First-principles data

Task: estimate the DFT-HSE06 result for InGa2BAs3P (space group Cm).
Answer: theoretical minimum vertical band gap 0.673 eV

Task: estimate the rMS-RPBEl result for tetragonal Ge7Si (space group P-4m2).
Answer: theoretical minimum vertical band gap 0.544 eV

Task: estimate the DFT-HSE06 result for trigonal Cl6Cs2Zr (space group P-3m1) (uniaxially strained by +1.5% along [1-100]).
Answer: theoretical minimum vertical band gap 5.063 eV, strain energy 0.412 meV per atom and uniaxial stress σ (positive in tension) 0.262 GPa
As measured, Cl6Cs2Zr (Fm-3m) has an optical gap of 4.77 eV (nanostructure, UV-visible absorption onset).

Task: estimate the DD-r2SCANH result for 4H-S2Sn (shear strain of +1.12% between the [1-100] and [0001] directions).
Answer: theoretical minimum vertical band gap 2.620 eV
Measurements on unstrained S2Sn (P-3m1) find a smallest direct gap of 2.88 eV (optical measurement).

Task: estimate the DFT-HSE06 result for LiTiPtAl (space group F-43m) (on the lattice of LiTiPtIn).
Answer: theoretical minimum vertical band gap 1.947 eV

Q: What does DFT-HSE06 give for rhombohedral CaHNSr (space group R3m)?
A: The theoretical minimum vertical band gap is 2.883 eV.

Task: estimate the HSE06+D3(BJ) result for orthorhombic AsGeSe (space group Pnna) ((001) plane strained biaxially by +3%, remaining dimensions unchanged).
Answer: theoretical minimum vertical band gap 2.221 eV

Task: estimate the DFT-PBEsol result for monoclinic HgSc2Se2Te2 (space group C2) ((001) plane strained biaxially by +3%, remaining dimensions unchanged).
Answer: theoretical minimum vertical band gap 1.365 eV

Q: What does rVV10 give for monoclinic BrF3PdRbTl (space group Pm) ((001) plane strained biaxially by +2%, remaining dimensions unchanged)?
A: The theoretical minimum vertical band gap is 1.281 eV.

Q: What does r2SCANh give for tetragonal AgInSe2 (+1% biaxial strain parallel to (110))?
A: The theoretical minimum vertical band gap is 0.980 eV, the strain energy is 1.273 meV per atom and the average in-plane stress (σ_xx + σ_yy)/2 (tensile > 0) is 0.732 GPa.
Experiment gives unstrained AgInSe2 (I-42d) a band gap of 1.2 eV (powder, optical band gap).

Task: estimate the evGW0@r2SCAN result for trigonal Ca3STe2 (space group P-3m1).
Answer: theoretical minimum vertical band gap 4.037 eV

Q: What does rVV10 give for rhombohedral MgO (space group R3m)?
A: The theoretical minimum vertical band gap is 3.515 eV.
Measurements on MgO (Fm-3m) find a band gap of 7.7 eV (direct, optical).